cubic perovskite MnCsF3 (at the lattice parameters of CsCdF3) was studied in PBEsol (remark: doubtful), where its calculated E_gap equals 1.8 eV.
Within SCAN, NaHHf2O5 in Cm is found to have a calculated E_gap of 3.3 eV.
wurtzite SiGe in P63mc (+1.6% biaxial strain in the (10-10) plane) was studied in PBE0, where its calculated E_gap equals 1.5 eV. In experiments on Si0.5Ge0.5 (alloy, amorphous), the optical gap is 1.43 eV (film, hydrogenated a-Si,Ge:H, about 50 at.% Ge, magnetron sputtered, Tauc plot).
Within LDA, RbO4Cl in F-43m (+2.4% isotropic strain within the (001) plane) is found to have a calculated E_gap of 5.3 eV.
AlNi in P-3m1 was studied in PBEsol, where its calculated E_gap equals 0.0 eV. As measured, AlNi (CsCl structure, Pm-3m) has a band gap of 0 eV (metallic, no gap).
Sr2AlNbO6 in P4/mmm (+1.5% uniaxial strain along [100]) was studied in PBE, where its calculated E_gap equals 0.4 eV.
Within GW (G0W0 from PBE), AlGa2As3 in Imm2 is found to have a calculated E_gap of 1.5 eV.
Within rVV10, GaB2N2P in Cm is found to have a calculated E_gap of 1.5 eV.
Within HSE06@PBE, HfSSe in P2/m is found to have a calculated E_gap of 1.2 eV.
Within LDA, Al4SbAs3 in P3m1 is found to have a calculated E_gap of 0.7 eV.
Zn3S2Se in P3m1 (+2.4% isotropic strain within the (0001) plane) was studied in PBEsol, where its calculated E_gap equals 1.4 eV.
In2CdS4 in Aem2 was studied in HSE06@PBE, where its calculated E_gap equals 2.2 eV. Experiment gives In2CdS4 (Fd-3m) a band gap of 2.35 eV (single crystal, room-temperature optical absorption).
Within rSCAN, MgTiO3 in C2/m (+1% biaxial strain in the (001) plane) is found to have a calculated E_gap of 3.1 eV. Experimentally, unstrained MgTiO3 (geikielite, R-3) has a band gap of 3.7 eV.
AlGa2N3 in Cc was studied in PBEsol, where its calculated E_gap equals 2.5 eV. In experiments on AlGa2N3 (alloy, P63mc), the band gap is 4.09 eV (film, photoluminescence peak).
Within HSE06@PBE, SnCdO2 in P4mm is found to have a calculated E_gap of 1.1 eV.
GaNaO2 in P3m1 was studied in LDA (remark: doubtful: the gap is so narrow that the bands may be crossed or inverted), where its calculated E_gap equals 0.1 eV.